## trigonal ZrPt2Se3Te3 (space group P3m1, trigonal)
rev-vdW-DF2 results
remark: doubtful: it includes the strain energy of another functional's geometry
E_form: -0.52 eV atom⁻¹

## tetragonal vanadium monoxide (space group I-4m2, tetragonal)
DFT-r2SCAN results
E_form: -1.95 eV atom⁻¹
measured: VO (face-centred cubic, Fm-3m): formation enthalpy -431.8 kJ/mol (298 K)

## cubic V3Cr5 (space group Im-3m, cubic)
DFT (LDA) results
remark: doubtful: it includes the strain energy of another functional's geometry
E_form: -0.08 eV atom⁻¹

## rhombohedral Mg3HgZnTe5 (space group R3m, rhombohedral)
SCAN results
remark: doubtful: it includes the strain energy of another functional's geometry
E_form: -0.70 eV atom⁻¹

## Ca2Pt (space group Fm-3m)
DFT-PBEsol results
E_form: -0.70 eV atom⁻¹

## rhombohedral manganese ditelluride (space group R-3m, rhombohedral)
r2SCAN+rVV10 results
remark: doubtful: it includes the strain energy of another functional's geometry
E_form: -0.39 eV atom⁻¹
measured: MnTe2 (Pa-3): formation enthalpy -125 kJ/mol (at 298 K, from electromotive forces at 300–450 K)

## trigonal CoNi2Al3 (space group P-3m1, trigonal)
DFT-r2SCAN results
E_form: -0.60 eV atom⁻¹

## Cd3ZnSe3Te (space group Pm)
MACE-MPA-0 (machine-learned potential) results
E_form: -0.61 eV atom⁻¹

## trigonal Sc3NiZn2 (space group P-3m1, trigonal)
MS-B86bl results
E_form: -0.40 eV atom⁻¹

## TaAlCo3Cu (space group R3m)
DFT-r2SCAN results
remark: doubtful: it includes the strain energy of another functional's geometry
E_form: -0.12 eV atom⁻¹

## tetragonal HfRh2Cu (space group P4/mmm, tetragonal)
PET-MAD-S 1.6 (machine-learned potential) results
E_form: -0.73 eV atom⁻¹

## cubic NpNi2 (space group Fd-3m, cubic)
PET-OMat-S (machine-learned potential) results
E_form: -0.14 eV atom⁻¹

## rhombohedral LiNCO (space group R-3, rhombohedral)
r2SCAN+D3(BJ) results
E_form: -0.32 eV atom⁻¹

## monoclinic SrClI (space group C2/m, monoclinic)
vdW-DF2 results
E_form: -2.45 eV atom⁻¹

## cubic Zr4Ni5Au3Sn4 (space group P-43m, cubic)
DFT-HSE06 results
remark: doubtful: it includes the strain energy of another functional's geometry
E_form: -0.47 eV atom⁻¹

## triclinic C7H9NO2Se (space group P1, triclinic)
rVV10 results
E_form: -0.15 eV atom⁻¹

## monoclinic C4H9NO4Se (space group Pc, monoclinic)
MACE-MPA-0+D3(BJ) (machine-learned potential) results
E_form: -0.73 eV atom⁻¹

## orthorhombic Hf2Si3Ge (space group Amm2, orthorhombic)
PET-OMAD-S (machine-learned potential) results
E_form: -0.63 eV atom⁻¹

## Sn2Hg2Se3Te (space group R3m)
PET-OMat-S (machine-learned potential) results
E_form: -0.21 eV atom⁻¹

## rhombohedral PbSi2C2 (space group R3m, rhombohedral)
DFT (LDA) results
remark: doubtful: it includes the strain energy of another functional's geometry
E_form: 0.52 eV atom⁻¹

## hexagonal Zr6InSi (space group P-6m2, hexagonal)
DFT-PBEsol results
E_form: -0.34 eV atom⁻¹

## MoCu3RuNi3 (space group Aem2)
DFT-r2SCAN results
E_form: 0.18 eV atom⁻¹

## Ta3TiW2Pt2 (space group I4mm)
DFT-HSE06 results
E_form: -0.44 eV atom⁻¹

## MnAu2In (space group Pmmm)
DFT-HSE06 results
remark: doubtful: it includes the strain energy of another functional's geometry
E_form: -0.24 eV atom⁻¹

## tetragonal Ba6Bi3O2 (space group I4/mmm, tetragonal)
MACE-MPA-0 (machine-learned potential) results
E_form: -1.55 eV atom⁻¹

## cubic MgIrNiIn (space group F-43m, cubic)
r2SCAN-L results
E_form: -0.27 eV atom⁻¹

## triclinic Ba4Hg2AsP3 (space group P1, triclinic), P1 atomic arrangement with 38% mixed pairs
DFT-r2SCAN results
E_form: -1.01 eV atom⁻¹

## tetragonal Sc4AsTe4 (space group I4/m, tetragonal)
WC results
remark: doubtful: it includes the strain energy of another functional's geometry
E_form: -1.24 eV atom⁻¹

## YIn4 (space group P21/m)
DFT (LDA) results
remark: doubtful: it includes the strain energy of another functional's geometry
E_form: -0.37 eV atom⁻¹

## cubic Na2WBr6 (space group Fm-3m, cubic)
DFT-PBEsol results
E_form: -0.96 eV atom⁻¹

## LaPdIn4Ga2 (space group P4/mmm)
SevenNet-0 (machine-learned potential) results
E_form: -0.45 eV atom⁻¹

## rhombohedral CsNaTlBi (space group R3m, rhombohedral)
r2SCAN+D4 results
E_form: -0.38 eV atom⁻¹